DFT results

Compound  Symmetry  System  Method  Remark  Result  measured
Al6P2As3Sb  No. 8  -  PBEsol  -  effective mass of electrons 0.32 m_e  -
PTO  No. 38  lattice parameters set to PbZrO3 values  PBE  without LO-TO splitting  highest Γ-point phonon frequency 631 cm^-1  unstrained PbTiO3 (tetragonal perovskite, P4mm): highest zone-centre phonon 626.8 cm⁻¹ (ceramic, 300 K, unpolarised Raman)
YScSi2O7  No. 5  -  HSE06  -  computed bandgap energy 6.61 eV  -
Hf4W2BN  P-3m1  -  MACE-MPA-0 (machine-learned potential)  -  lowest zone-centre optic mode frequency (negative when imaginary) 26.24 cm^-1  -